Calculated properties

Calculations on ThCr2Si2 [I4/mmm] (+2% biaxial strain in the (001) plane) with PBEsol yield a strain normal to the (001) plane of -1.861 %.

As measured, GeF2 (P212121) has a volume of 16.73 Å³/atom (diffraction). With rev-vdW-DF2, we obtain for GeF2 [Pnma] a volume of 16.0 Å³ per atom.

Calculations on ordered Mg₀.₇₅Zn₀.₂₅SiAs₂ [P1, No. 1] with MACE-MPA-0+D3(BJ) (machine-learned potential) yield a lowest optical phonon at the zone centre (negative if imaginary) of 57.88 cm⁻¹.

With PBEsol, we obtain for D022 TaNi₃ [I4/mmm, No. 139] (pressure: 6 GPa) a density of states within about 0.2 eV of the Fermi level of 0.366 states/eV per atom and a mean Fermi velocity of 4.464 10⁵ m/s.

With PET-MAD-S 1.6 (machine-learned potential), we obtain for AlB2-type YB2 [P6/mmm] (-2% uniaxial strain along [11-20]) (remark: without LO-TO splitting) a top optical phonon of 629 cm⁻¹.

Calculations on HgBa₂CoO₄ [P4/mmm, No. 123] (uniaxial strain ∥ [100]: +1.5%, transverse dimensions constant) with PET-OMat-S (machine-learned potential) yield an energy relative to the unstrained cell of 1.299 meV/atom and a uniaxial stress, positive in tension of 1.431 GPa.

Calculations on NbMoS₂Se₂ [P3m1, No. 156] with GFN1-xTB (tight binding) (remark: without LO-TO splitting) yield a top optical phonon of 356 cm⁻¹.

Calculations on CdZnO2 [R3m] (-0.5% biaxial strain in the (0001) plane) with PBEsol yield a strain normal to the (0001) plane of 0.446 %.